Simulation summary

According to r2SCAN+rVV10, wurtzite-type AlN with yttrium substituted on 16.7% of the cation sites ((0001) layer biaxially strained by +2%, one quasi-random Al40Y8N48 structure, one polar domain) (remark: not checked against measurements) has a stiffness tensor element c11 of 295 GPa, a stiffness tensor element c12 of 120 GPa, a stiffness tensor element c13 of 111 GPa, a stiffness tensor element c33 of 258 GPa and a stiffness tensor element c44 of 106 GPa.
At the ωB97X-D3(BJ) level, the transition state of the gas-phase protolysis MoOCl4 + CH3CH(CH3)OH → MoO(CH3CH(CH3)O)Cl3 + HCl (S = 0 pathway) shows a length of the forming H–Cl bond of 1.51 Å and a Mayer bond order of the forming H-Cl bond of 0.57.
According to r2SCAN molecular dynamics, a recoiling Al atom in aluminium oxide (structure: corundum, PKA coordination: 6 O, cell: 190 atoms, temperature: 0 K, recoil angle to a bond axis: ~3° (away from that neighbor), angle from head-on to a bonded neighbor: 14°, angle to c axis: 61°, impact parameter: 0.5 Å (O atom 1.9 Å ahead)) has a maximum PKA displacement at a recoil energy of 11.9 eV of 0.95 Å, a maximum PKA displacement at a recoil energy of 17.2 eV of 1.23 Å, a maximum PKA displacement at a recoil energy of 20.6 eV of 1.43 Å, a maximum PKA displacement at a recoil energy of 24.8 eV of 1.64 Å, a maximum PKA displacement at a recoil energy of 27.1 eV of 1.74 Å and a maximum PKA displacement at a recoil energy of 29.7 eV of 1.87 Å.
According to r2SCAN+rVV10, the reaction Si-O + NH3 → Si-NH2 + H-O of one molecule with one Si-O bond in amorphous SiO2 with one OH group to six Si (modelled as Si36O75H6) (at one 1.61 Å bond picked as typical, with the attacked Si bonded to 4 O, and the leaving O to 2 Si at an angle of 156° to the bond) (remark: this method missed its lab check on reaction energies; the glass is a bond-switching model) has an energy change on reaction, starting from the free gas and the gas-free glass (negative when favoured) of 1.03 eV.
According to vdW-DF2, H2S/TaC(100), clean surface (0.78 intact molecules per nm²) (remark: the same calculation in r2SCAN+rVV10 missed its lab check) has an adsorption energy E_ads (negative = exothermic) of -0.53 eV.
At the LDA level, m-phase Hf0.5Zr0.5O2 (P21/c) with a silicon content of 6.25% of all cations (ε_xx = ε_yy = -1% referred to the polar phase's (111) plane, this phase's own lowest-energy orientation, one SQS realization, Hf15Zr15Si2O64) (remark: not checked against measurements; the monoclinic phase is strongly distorted) shows a tr(ε^S)/3 (static, relative) of 22.9, a static permittivity normal to the film at fixed strain, with its long axis at about 55° to the film's normal, its twofold axis at about 55° to the film's normal and the normal within its acute angle of 20.6, a ⟨ε_∞⟩ of 5.05, a smallest eigenvalue of the static ε_r tensor at zero strain change of 16.4, an intermediate principal clamped static permittivity ε^S of 22.3 and an ε_max^S (static, largest principal value) of 30.0.
At the PBE0-D3(BJ)//ωB97X-D3(BJ) level, the gas-phase silylation Ir(acac)(CO)2 + SiH2Cl2 → Ir(SiHCl2)(CO)2 + Hacac (Hacac: acetylacetone (enol), acac: acetylacetonate) (remark: not checked against measurements) shows an enthalpy of the singlet transition state for step 1 of 2 relative to the separated reactants at 298 K of 40.7 kJ mol⁻¹.
According to B2GP-PLYP-D3(BJ)//ωB97X-D3(BJ), the gas-phase dissociative electron attachment e⁻ + Sc(NH2)2 → Sc(NH2)⁻ + NH2 (remark: not checked against measurements) has a 0 K thermochemical threshold energy of 3.54 eV.
According to HSE06, an O vacancy in an W(110)/amorphous HfO2/W(110) stack with 6.2 more O per nm² (in amorphous HfO2, 8.0 Å from the outermost electrode layer at interface 2, site with 3 Hf nearest neighbours, areal density 8.8×10¹³ cm⁻²) (remark: one site in one model) has a charge state adopted at the electrode's Fermi energy of 0.00 e, a Bader electron transfer from the defect to the electrode of -0.01 and a shortest distance across the vacancy, Hf-Hf of 3.36 Å.
According to HSE06 (relaxed in HSE06), an interstitial O2 molecule in amorphous In-Ga-Zn oxide (In:Ga:Zn = 1:3:2) (at a site beside a void where it rests at charge 0 as a triplet O2 molecule, with O bonded to no metal, and O bonded to no metal) (remark: a learned potential made the glass; not checked against measurements, and a related check on crystals missed; one site in one model) has a correlation energy U including structural relaxation of 0.20 eV.
At the PBEsol on r2SCAN geometries level, one impact of a neutral 5 eV F atom on bare W(110) (incident along the normal, aimed at a point 0.1 Å from the highest W atom, on a line that passes 0.10 Å from W at the top and 1.48 Å from W 2.1 Å below the top, slab at 0 K, at the moment of the greatest force on the projectile) (remark: not checked against measurements; one trajectory, not a mean) shows a P.E. w.r.t. the resting slab and a non-interacting projectile of 4.13 eV.
According to transition-state theory on r2SCAN+rVV10, the reaction MoOF4 → MoOF3* + F* at a full inhibitor layer of butanethiol (bound by BuSH → C4H9S* + ½ H2; 5.6 per nm²), less one molecule per cell, on TiN(100) (clean surface) (1.78 nm² surface unit cell, gas-phase pressure of 10 Pa) (remark: not checked against measurements; from a constrained structure, not a true saddle; the adsorbed precursor is ionized, so this holds only at about one per cell; the inhibitors move aside, over an unknown barrier; the reference layer relaxed to a lower form; the top may be a constrained point on the way into the layer; with estimated vibrations) has an Arrhenius parameter E_a for the rate constant from the adsorbed state at 400 °C of 0.09 eV, a log10 of the first-order pre-exponential factor for reaction of the adsorbed species in s⁻¹ at 400 °C of 12.2, a decadic logarithm of the rate coefficient in s⁻¹ for reaction out of the adsorbed state at 400 °C of 11.5 and a base-10 logarithm of the per-site forward rate in s⁻¹ at 400 °C, assuming no reverse reaction of 4.1.
At the ωB97M(2)//PBE0-D3(BJ) level, the gas-phase reaction PtCp2 + H2O → PtCp(OH) + CpH (remark: not checked against measurements) shows a ΔH(298 K) of reaction of 123.2 kJ mol⁻¹.
At the PBEsol level, S phase (Al2CuMg) shows an a of 3.9612 Å, a b-axis length of 9.2223 Å and a lattice constant c of 7.0821 Å. Experimentally, Al2CuMg (Cmcm) has a = 4.012, b = 9.265, c = 7.124 Å (diffraction, on the paper's own axes).
At the r2SCAN level, H_i diffusion in α-elemental tantalum (path: the lowest for long-range travel) (remark: the same calculation in PBEsol missed its lab check) shows a pressure derivative of the migration barrier, dE_m/dP of 0.1 Å³, a biaxial strain sensitivity of the activation energy for migration, (110) plane, tension positive, signed minimum over orientations of -35 meV/%, a maximum ∂E_m/∂ε_biax over orientations, (110) plane, tensile strain positive of 6 meV/%, a lower limit over orientations of the slope of hopping barrier versus tensile strain, uniaxial loading along [100] of -19 meV/% and a maximum strain derivative of the migration barrier over orientations, uniaxial stress along [100] (tensile strain positive) of 9 meV/%.
At the HSE06 level, MgAuGa (space group P-62m) (DFT-r2SCAN optimised crystal structure) shows an average carrier speed at the Fermi level of 11.1 ×10⁵ m/s.
At the transition-state theory on ωB97M-V//r2SCAN+rVV10 level, trimethylamine adsorbed on amorphous HfO2 surface bearing 6.7 OH groups per nm² (1.19 nm² surface unit cell, gas-phase pressure of 10 Pa) (remark: not checked against measurements; one patch of a glass that a learned potential made) shows a log10 of the equilibrium site occupancy (fraction of sites) by the intact molecule at 250 °C, neglecting reactions of -1.5.
At the LAK + defect scattering theory level, Ge on Ni's site in NiSi2 (space group Fm-3m) (remark: not checked against measurements; the real crystal may never be dilute in its defects) shows a residual resistivity per atomic percent in the dilute limit of 15.0 μΩ cm per at.%.
According to CCSD(T)//ωB97X-D3(BJ), the gas-phase dissociative ionization e⁻ + Si(allyl)Me3 → SiMe3 + allyl⁺ + 2 e⁻ (remark: not checked against measurements) has a 0 K thermochemical threshold energy of 11.40 eV.
At the r2SCAN level, an In atom (bonded to 6 O; to 5 O without the defect; 3.64 Å from the defect) at an O vacancy (charge +2; the missing O was bonded to 3 In and 1 Zn; nearest metals Zn at 2.5 Å, In at 2.6 Å, In at 2.7 Å, In at 2.7 Å and In at 3.0 Å) in amorphous indium zinc oxide with an atomic In:Zn ratio of 5:1 (remark: not checked against measurements; a learned potential made the glass; without the cell's charged background, about 0.2 eV higher per unit of positive charge; with the core hole its sign may differ) shows an In 1s BE shift (initial state only) vs. mean In BE of the defect-free film of 0.20 eV and a ΔE_B(In 1s, initial state) with respect to the same site in the defect-free cell of 0.18 eV.
According to rev-vdW-DF2 with HSE06 band edges, a B-for-Y substitution in cubic yttrium(III) oxide (substitutional 8a site bonded to 6 O, mean bond length at the site 2.28 Å, atoms exchanged with the pure elemental phases) (remark: not checked against measurements) has an energy of defect formation with the Fermi level at the gap centre of 5.38 eV and a defect charge state q (E_F at midgap) of 0.00 e.
According to optB88-vdW//rev-vdW-DF2, the loss of one O atom from adsorbed HCO to the Al/Sc-terminated Al3Sc(111) surface, leaving CH* and O* (remark: not checked against measurements) has an energy of reaction with all species adsorbed separately of -1.98 eV.
According to HSE06 on r2SCAN geometries, an O atom (bonded to 3 In and 1 Zn at 2.09 to 2.18 Å) in amorphous In-Ga-Zn oxide (In:Ga:Zn = 3:1:2) (defect-free, quenched sample 7) (remark: such values missed their lab check; a learned potential made the glass; the sign means little, as η is near 1) has a ¹⁷O QCC (C_Q) of -1.73 MHz.
At the PBEsol on rescaled r2SCAN geometries level, an added fluorine atom in amorphous WN (in one cell, at the most stable site, with nearby atoms W 2.04, W 2.04, N 2.32, N 2.34 Å away, without zero-point energy) (remark: not checked against measurements; a learned potential made the glass) shows an absorption energy per atom at the most stable site relative to F2 gas of -2.60 eV.